Simulation summary

1. KTaO3 (Pm-3m), -2.4% uniaxial strain along [001]: vdW-DF-C09 volume 12.5 Å³ per atom [expt.: unstrained KTaO3 (Pm-3m): volume = 12.69 Å³/atom (298 K, diffraction)]
2. rhombohedral ordered HgS0.4Te0.6 (R3m, rhombohedral): Stillinger-Weber (force field) volume 29.9 Å³ per atom
3. Bi3InO (Pm-3m): TPSS volume 25.1 Å³ per atom
4. tetragonal cadmium aluminum selenide CdAl2Se4 (P-42m, tetragonal): PET-OMAD-S (machine-learned potential) volume 25.2 Å³ per atom [expt.: CdAl2Se4 (I-4): volume = 25.20 Å³/atom (diffraction)]
5. rhombohedral bismuth indium sulfide Bi3InS6 (R3m, rhombohedral), biaxially strained by +4.5% in the (0001) plane: DFT (LDA) volume 24.3 Å³ per atom
6. cubic intermetallic MnFeNiGa (F-43m, cubic), pressure: 2.5 GPa: SCAN volume 11.4 Å³ per atom
7. PtRh2Ga (Cmmm): DFT-PBEsol volume 14.0 Å³ per atom
8. rhombohedral La2Ge2Te (R-3m, rhombohedral): DFT-PBEsol volume 27.1 Å³ per atom
9. monoclinic barium indium arsenide Ba3In2As4 (C2/m, monoclinic): DFT (LDA) volume 29.7 Å³ per atom
10. trigonal TaWS3Te (P3m1, trigonal), +1% uniaxial strain parallel to [1-100]: HSE06+D3(BJ) volume 19.0 Å³ per atom
11. zinc-blende GaAs (F-43m): GFN1-xTB (tight binding) volume 24.1 Å³ per atom [expt.: volume = 22.59 Å³/atom (diffraction)]
12. Sn4AsI2Br3 (C2/m): DFT (LDA) volume 32.3 Å³ per atom
13. tetragonal lithium silver gallium selenide LiAgGa2Se4 (I-42m, tetragonal): DFT-PBEsol volume 23.4 Å³ per atom
14. ZrIrSb (F-43m), -1.2% biaxial strain in the (001) plane: DFT (LDA) volume 20.0 Å³ per atom
15. orthorhombic tantalum platinum boride Ta3PtB4 (Pmmm, orthorhombic): DFT-r2SCAN volume 11.0 Å³ per atom
16. monoclinic indium gallium aluminum antimonide InGa3Al2Sb6 (Cm, monoclinic): DFT-PBEsol volume 29.7 Å³ per atom
17. trigonal strontium calcium sulfide SrCa2S3 (P-3m1, trigonal): DFT-PBEsol volume 23.7 Å³ per atom
18. rhombohedral cadmium scandium indium oxide Cd2Sc3InO8 (R-3m, rhombohedral), biaxially strained by -3.6% in the (0001) plane: DFT-r2SCAN volume 12.7 Å³ per atom
19. tetragonal intermetallic Hf3Ir2Cu (P4/mmm, tetragonal): DFT-HSE06 volume 17.3 Å³ per atom
20. trigonal ZrSeTe (P-3m1, trigonal): BEEF-vdW volume 29.7 Å³ per atom
21. cubic intermetallic LiRhIn2 (Fm-3m, cubic): DFT (LDA) volume 16.1 Å³ per atom
22. Bi3SbO4F4 (Cm): SevenNet-0+D3(BJ) (machine-learned potential) volume 14.5 Å³ per atom
23. tetragonal silver tin antimonide Ag4SnSb (P4mm, tetragonal): DFT-PBEsol volume 20.0 Å³ per atom
24. rhombohedral WS2: PET-OMat-S+D3(BJ) (machine-learned potential) volume 17.6 Å³ per atom [expt.: volume = 17.74 Å³/atom (diffraction)]
25. fluorite-type AuIn2: rSCAN volume 23.9 Å³ per atom [expt.: volume = 22.91 Å³/atom (diffraction)]
26. ScHfZnCd (P4mm): PET-OMat-S (machine-learned potential) volume 20.0 Å³ per atom
27. tetragonal ordered Cd0.25Hg0.75Se (I-42m, tetragonal): DFT (LDA) volume 28.0 Å³ per atom
28. orthorhombic Li2GeSe2Te (Imm2, orthorhombic): AM05 volume 25.8 Å³ per atom
29. trigonal Hg4SSeTe2 (P3m1, trigonal): Stillinger-Weber (force field) volume 29.9 Å³ per atom
30. trigonal Mo3SnS6Se2 (P3m1, trigonal): GFN1-xTB (tight binding) (remark: doubtful: it relaxed to a cell whose proportions differ from the given one's by over 8%) volume 18.0 Å³ per atom
31. monoclinic HgTeS2 (C2/m, monoclinic): HSE06+D3 volume 25.3 Å³ per atom
32. monoclinic Al4N3P (Pm, monoclinic): r²SCAN0 volume 12.3 Å³ per atom